1. trigonal Ga5AlB2N8 (P3m1), pressure: 12 GPa: HSE06 mean atomic volume 9 Å³/atom
2. AuCd-type MoPt, ε_[100] = +0.5%, uniaxial: PBEsol mean atomic volume 15 Å³/atom
3. cubic CoO (F-43m), parallel magnetic moments: PBEsol mean atomic volume 10 Å³/atom [experiment: CoO (Fm-3m): volume 9.68 Å³/atom (diffraction)]
4. orthorhombic MgHF (Pmn21): PBEsol mean atomic volume 11 Å³/atom
5. orthorhombic Ti2NbNi3Cu3Al3 (Imm2): HSE06 mean atomic volume 13 Å³/atom
6. orthorhombic InAl2Sb3 (Imm2): r²SCAN mean atomic volume 31 Å³/atom
7. CrSb2 (Pnn2): MACE-MPA-0 (machine-learned potential) mean atomic volume 23 Å³/atom [experiment: CrSb2 (Pnnm): volume 22.59 Å³/atom (diffraction)]
8. cubic PtCd7 (Fm-3m): SevenNet-l3i5 (machine-learned potential) mean atomic volume 20 Å³/atom
9. TiCo2NiSi5 (P3m1), +1.6% uniaxial strain along [11-20]: SCAN mean atomic volume 13 Å³/atom
10. SrCuSe2 (Cmcm), -1.2% biaxial strain in the (001) plane: r²SCAN mean atomic volume 26 Å³/atom
11. orthorhombic Mo2Co3Al (Cmmm): r²SCAN mean atomic volume 12 Å³/atom
12. monoclinic C6Br4O6Ru2 (C2/m), pressure: 2 GPa: rVV10 mean atomic volume 18 Å³/atom
13. rhombohedral SnZnHf2O6 (R3): rev-vdW-DF2 mean atomic volume 16 Å³/atom
14. tetragonal Gd3HfO (P-4m2): HSEsol mean atomic volume 23 Å³/atom
15. C3Ge12Si (R3m): PBEsol mean atomic volume 18 Å³/atom
16. tetragonal Rh4Ir2In2BC (I4/mmm): r²SCAN mean atomic volume 14 Å³/atom
17. tetragonal Cd3Mg2S3Te2 (I-4m2): PET-OMAD-S (machine-learned potential) mean atomic volume 28 Å³/atom
18. Au8Ag (I4/mmm): r2SCAN+rVV10 mean atomic volume 17 Å³/atom
19. tetragonal La3Mg4Lu (P4/mmm): PBEsol mean atomic volume 28 Å³/atom
20. cubic NCl (Fm-3m): rev-vdW-DF2 mean atomic volume 12 Å³/atom
21. AgCrTeF2 (P4/mmm), spins parallel: LDA mean atomic volume 17 Å³/atom
22. orthorhombic MgRh4Ga3 (Cmmm): PBEsol mean atomic volume 14 Å³/atom
23. trigonal SnSi5Ge6 (P3m1): r²SCAN mean atomic volume 22 Å³/atom
24. Sn3InN (Pm-3m): PBEsol mean atomic volume 22 Å³/atom